DFT results

The (100) facet of tetragonal KAlF4 in I-4m2 (11.0 Å thick layer) was studied in HSE06@PBE, where its computed electronic band gap equals 8.28 eV. Within r2SCAN+rVV10, triclinic TiVMo2O8 in P-1 is found to have a computed electronic band gap of 0.00 eV. Within AM05, cubic Nb3W in Fm-3m is found to have a computed electronic band gap of 0.00 eV. The (010) facet of monoclinic AgCuO2 in C2/m (8.5 Å thick layer) was studied in PBE, where its computed electronic band gap equals 0.00 eV. The (100) facet of tetragonal LiBeAs in P4/nmm (9.4 Å thick layer) was studied in AM05, where its computed electronic band gap equals 1.07 eV. The (11-20) surface of Pb2SSe in R-3m (6.5 Å film) was studied in LAK, where its computed electronic band gap equals 0.00 eV. In experiments on bulk PbS0.5Se0.5 (alloy, Fm-3m), the band gap is 0.33 eV (300 K). Within PBE, a two-dimensional crystal of WSTe is found to have a computed electronic band gap of 1.23 eV. Within LDA, B2 ScCu is found to have a computed electronic band gap of 0.00 eV. In the lab, ScCu (Pm-3m) shows a band gap of 0 eV (CsCl type, a metal, no gap). Within PBE0+D3(BJ)-ATM, trigonal ordered Cd0.25Zn0.75O in P3m1 is found to have a computed electronic band gap of 2.37 eV. Experimentally, Cd0.25Zn0.75O (alloy, P63mc) has a band gap of 2.46 eV (film, near-band-edge luminescence). Within r²SCAN, a sheet of GeSb2Se4 in R3m (1 layer) is found to have a computed electronic band gap of 0.29 eV. Within PBE, the (010) facet of orthorhombic LiBC5 in Amm2 (15.3 Å thick layer) is found to have a computed electronic band gap of 0.00 eV. A two-dimensional crystal of trigonal HfZr2Se6 in P-31m (2-layer stack) was studied in rev-vdW-DF2, where its computed electronic band gap equals 0.28 eV. Within PBEsol, In2ScGa2AlN6 in Cm is found to have a computed electronic band gap of 1.31 eV. Within RPBE, the (110) facet of half-Heusler HfNiSi (8.1 Å thick layer) (remark: doubtful: the gap is so narrow that the bands may be crossed or inverted) is found to have a computed electronic band gap of 0.13 eV. orthorhombic InGaAlAs3 in Imm2 was studied in PBE, where its computed electronic band gap equals 0.51 eV. The (11-20) facet of rhombohedral GaInAsBi in R3m (4.5 Å thick layer) was studied in WC, where its computed electronic band gap equals 1.03 eV. Within HSE06@PBE, the (010) facet of orthorhombic ordered Sn0.5Si0.5O2 in Cmmm (12.9 Å thick layer) is found to have a computed electronic band gap of 3.25 eV. Within HSE06@PBE, KBr in Pm-3m is found to have a computed electronic band gap of 4.95 eV. As measured, KBr (phase not stated) has a band gap of 7.4 eV (single crystal, direct). Within HSE06@PBE, antifluorite Na2Se is found to have a computed electronic band gap of 2.96 eV. The (11-20) surface of B2NP in R3m (5.8 Å film) was studied in r²SCAN, where its computed electronic band gap equals 1.47 eV. The (10-10) facet of trigonal Al2Cu in P-3m1 (12.3 Å thick layer) was studied in PBE, where its computed electronic band gap equals 0.00 eV. When bulk Al2Cu (Al2Cu type, I4/mcm) is measured, the band gap is 0 eV (a metal, no gap). A film, in (010) orientation, of ordered Sr0.5Ca0.5H2 (thickness: approx. 14 Å, indexing: ordered cell) was studied in PBE, where its computed electronic band gap equals 2.86 eV. Within optB88-vdW, the (0001) surface of Ru3Ga in P63/mmc (4.3 Å film) is found to have a computed electronic band gap of 0.00 eV. half-Heusler LuPtBi in F-43m was studied in LDA, where its computed electronic band gap equals 0.00 eV.